DFT results

In the lab, Ni(OH)2 (beta, brucite type, P-3m1) shows an ordered moment of 2 μB (powder, for Ni, neutron diffraction). Calculations on Ni(OH)2 (Cm) with r²SCAN+rVV10 yield a site magnetic moment (max.) of 1.63 Bohr magnetons, a μ$_{0M}$ of 0.00 T and an energy of the lowest non-ferromagnetic order relative to the ferromagnetic state of -32 meV per magnetic atom. Calculations on Mo$_{2}$KF$_{7}$ (No. 225) with HSE06 hybrid DFT yield a calculated band gap E$_{g}$ of 3.16 eV. With r2SCAN meta-GGA, we obtain for Ti2NiAl3 (Cmcm) an elastic shear modulus of 96 GPa and an elastic modulus (E) of 232 GPa. Calculations on RaCdSnTe4 (I-4) with r2SCAN meta-GGA yield a volumetric mass density of 5.58 g/cc, an energy relative to competing phases of 22 meV atom⁻¹ and a cohesion energy of 2.95 eV atom⁻¹. Calculations on yttrium dialuminide (No. 227) with DFT (PBE) yield a volume of 20.4 Å³ per atom. With HSE06 hybrid DFT, we obtain for NaRb$_{5}$Se$_{3}$ (No. 44) a calculated minimum direct band gap of 2.79 eV. With r²SCANh, we obtain for AlSb3O8 (C2) a volume of 12.7 Å³ per atom. With r2SCAN meta-GGA, we obtain for Gd$_{3}$O$_{4}$F (No. 166) a formation enthalpy of -3.84 eV atom⁻¹. Measurements on Na2S2 (P63/mmc) find a density of 2.05 g/cm³ (β, Li2O2 type). Calculations on β-disodium disulfide with r²SCAN+rVV10 yield a volumetric mass density of 2.12 g/cc, an energy relative to competing phases of -14 meV atom⁻¹ and a cohesion energy of 3.11 eV atom⁻¹. Calculations on lithium calcium orthosilicate (No. 121) with r2SCAN meta-GGA yield an elastic shear modulus of 60 GPa and an elastic modulus (E) of 151 GPa. Calculations on ReLiO$_{2}$F$_{4}$ (No. 20) with r2SCAN meta-GGA yield a formation enthalpy of -2.40 eV atom⁻¹. With AFQMC on cohesion (against r²SCAN+rVV10), we obtain for rock-salt lead(II) telluride a ΔE$_{coh}$ (AFQMC − DFT) of -0.03 eV atom⁻¹.